* BaZn2As2 (barium zinc arsenide) in P-3m1, +2% biaxial strain in the (0001) plane: r2SCAN-L median energy of optical excitations 3.172 eV, E_strain 3.795 meV per atom, mean in-plane normal stress in the tension-positive convention 1.943 GPa
* BaAgNiAl5 in Imm2: GGA-PBEsol ΔEf -0.34 eV atom⁻¹
* intermetallic Cd2LaNi in Cmcm: PET-OMat-S (machine-learned potential) B0 66 GPa
* FeMg4STe4 in I-4: r²SCAN mass density 3.821 g/cm³, mean nearest-neighbour (NN) spacing 2.562 Å, a 9.833 Å, lattice parameter c 6.252 Å, mean Fe-site bond distance (CN = 4) 2.649 Å
* intermetallic Ru3Ir2Co2 in R-3m: GGA-PBEsol density of states within about 0.2 eV of the Fermi energy 1.186 states/eV per atom, spin polarization ratio near the Fermi energy -11.65 %, highest spin moment of any atom 1.401 μB
* full-Heusler SnCo2Mn, +1% uniaxial strain along [110]: HSE density of states within about 0.2 eV of the Fermi energy 0.573 states/eV per atom, spin polarization ratio near the Fermi energy -51.04 %, highest spin moment of any atom 3.808 μB; vs experiment: unstrained SnCo2Mn (L2_1, Fm-3m): ordered moment = 4 μB (for Mn)
* Sr4Hf3O10 (strontium hafnium oxide) in I4/mmm, at 10 GPa: r²SCAN a 4.026 Å, lattice parameter c 28.52 Å, mass density 7.516 g/cm³, mean nearest-neighbour (NN) spacing 2.152 Å, minimum first-shell coordination distance d_min of Hf 2.013 Å, longest center-to-vertex distance in the Hf coordination polyhedron 2.042 Å
* W2S3 in P21/m, +0.5% biaxial strain in the (001) plane: GFN1-xTB (tight binding) volume per atom 17.2 Å3/atom
* Ga3Al3S6TeSe2 in Cm: LDA calculated minimum direct band gap 0.641 eV
* TaHf5SiC3 in P3m1: MACE-MPA-0 (machine-learned potential) volume per atom 16.0 Å3/atom
* Zr3TaV8 in R3m: SevenNet-0 (machine-learned potential) (remark: without LO-TO splitting) highest Γ-point phonon frequency 174 cm⁻¹
* C2MgN2Se2 in P21/c: rVV10 largest normal-mode wavenumber at the simulation cell's Brillouin-zone center 2092 cm⁻¹
* Ni7AlGe2 (nickel aluminum germanide) in I4/mmm: GGA-PBEsol ΔEf -0.30 eV atom⁻¹
* Pb3SnS4 (lead tin sulfide) in C2/c: N12 ΔEf -0.41 eV atom⁻¹
* Be3Cd3S2Se4 in P3m1: GGA-PBEsol ΔEf -0.60 eV atom⁻¹
* Ni3Co3GeSi5 in Pmm2, -1.5% biaxial strain in the (001) plane: GGA-PBEsol volume per atom 11.1 Å3/atom
* BaC2 in C2/m, on the lattice of CaC2: MS2 conduction-band effective mass 0.63 mₑ
* W3Co2Al3 in P-62m, on the lattice of Ti3Co2Al3: LDA density of states within about 0.2 eV of the Fermi energy 0.815 states/eV per atom
* C6H12 in P21/c: rVV10 (remark: doubtful) hole conductivity effective mass (directional harmonic mean) 2.358 mₑ
* LuCuP2 (lutetium copper phosphide) in P4/nmm: SevenNet-0 (machine-learned potential) ΔEf -0.85 eV atom⁻¹
* AgGaSnSe4 (silver gallium tin selenide) in Imma: PET-OMat-S (machine-learned potential) VRH shear modulus G 16.17 GPa, VRH Young's modulus 44.07 GPa, Poisson's ratio from the Hill-averaged bulk and shear moduli 0.362, longitudinal wave velocity of the polycrystalline aggregate 3.614 km s⁻¹, polycrystalline transverse sound velocity 1.680 km s⁻¹, elastic-constant Debye temperature TD 191.8 K
* tetragonal WO3 in P4/ncc: r2SCAN-L volume per atom 13.6 Å3/atom; vs experiment: volume = 13.74 Å³/atom (diffraction)
* intermetallic Pt2In in Fm-3m, at 15 GPa: r²SCAN volume per atom 17.8 Å3/atom
* PbO (lead oxide) in Fm-3m: PBE0 volume per atom 17.6 Å3/atom; vs experiment: PbO (P4/nmm): volume = 19.68 Å³/atom (77 K, diffraction)